Calculated properties

* BaCo2P2O8 in P-3: hybrid DFT (HSE06) unit cell dimension a 5.344 Å, length of lattice vector c 8.119 Å; vs lab value: a = 5.223, c = 8.261 Å (diffraction)
* A15 Cr3Rh: DFT (r2SCAN) density of electronic states g(E) within roughly 0.4 eV on either side of the Fermi level 1.390 states/eV per atom
* Cd2HgS3 in P3m1, (11-20) slab, 8.3 Å film: PBEsol+D3(BJ) calculated smallest valence-to-conduction band gap at the same k-point 1.522 eV
* CsCaInBr6 in P312: DFT (PBEsol) bulk elastic modulus 12 GPa
* L12-ordered Au3Cu, Pb_Au center, 1 in 24: DFT (r2SCAN) unit cell dimension a 4.036 Å, ⟨d_NN⟩ (dopant site, 12-fold coordination) 2.927 Å, change in average atomic volume 1.796 %
* ZrCo4P2 in P42/mnm: DFT (r2SCAN) density of electronic states g(E) within roughly 0.4 eV on either side of the Fermi level 0.786 states/eV per atom, spin polarization near E_F -40.75 %, highest spin magnetic moment among all atomic sites 1.319 μ_B
* SrNiAl2 in R3m, (11-20) surface, 10.5 Å film: DFT (r2SCAN) ⟨d_NN⟩ 2.562 Å, extent of the slab's atomic coordinates along the surface normal 9.386 Å, smallest interatomic separation 2.355 Å
* TiMo5PtAl in Pmm2: DFT (r2SCAN) unit cell dimension a 4.961 Å, b-axis length 4.998 Å, length of lattice vector c 4.966 Å
* HfTa4Nb5 in P4/mmm, (101) slab, 12.9 Å film: r²SCAN+SOC density of electronic states g(E) within roughly 0.2 eV on either side of the Fermi level 1.184 states/eV per atom
* Mn4GaAl5 in C2/m: DFT (r2SCAN) smallest interatomic separation 2.536 Å
* AuAgCu2 in Pmmm: EAM (force field) lowest zone-centre optic mode frequency (negative when imaginary) 74.71 cm^-1
* Ta2NbW5 in I4/mmm, (100) slab, 6.8 Å film: hybrid DFT (HSE06) calculated bandgap energy 0.00 eV
* triclinic cupric tungstate, (100) slab, 9.3 Å film: DFT (r2SCAN) (remark: not the ground state; doubtful: the run may have ended in a false, metastable or unconverged electronic or spin state) CBM depth below vacuum 5.35 eV
* barium boride in Pm-3m: HSE12s calculated smallest valence-to-conduction band gap at the same k-point 0.296 eV
* SrCaZnP2 in Cmc2_1: hybrid DFT (HSE06) unit cell dimension a 4.156 Å, b-axis length 16.21 Å, length of lattice vector c 6.970 Å, mass per unit volume 3.608 g cm⁻³, ⟨d_NN⟩ 2.673 Å, smallest interatomic separation 2.454 Å
* Ir2Sn3 in C2/c, (010) surface, 6.0 Å film: DFT (r2SCAN) density of electronic states g(E) within roughly 0.2 eV on either side of the Fermi level 0.403 states/eV per atom
* TaCo2Ni in R-3m, (0001) slab, 18.5 Å film: hybrid DFT (HSE06) magnetic moment per atom 0.40 μB/atom
* Cs2Po5 in C2/m, (001) slab, 15.9 Å film: PET-MAD-S 1.6 (machine-learned potential) E_surf 0.19 J/m^2
* Ti4AlC2S in P-6m2: rev-vdW-DF2 density of electronic states g(E) within roughly 0.4 eV on either side of the Fermi level 0.346 states/eV per atom
* 4Ha-niobium(IV) selenide, Rh_Nb center (site 2 of 3), 1 in 12: DFT (LDA) density of electronic states g(E) within roughly 0.4 eV on either side of the Fermi level 0.663 states/eV per atom
* iron disilicide in P4/mmm, (001) slab, 15.3 Å film: TM density of electronic states g(E) within roughly 0.2 eV on either side of the Fermi level 0.440 states/eV per atom
* BaFeO6I in P312: DFT (PBEsol) (remark: not the ground state) magnetic moment per atom 0.56 μB/atom
* ZrSn3Se8 in P2/m, atomically thin sheet, 2 layers: DFT (LDA) CBM depth below vacuum 6.12 eV
* Pt4NiCuAl9 in P1, V_Pt[0] center (site 4 of 4), 45-atom cell, from the pure elements: DFT (PBEsol) formation enthalpy 3.43 eV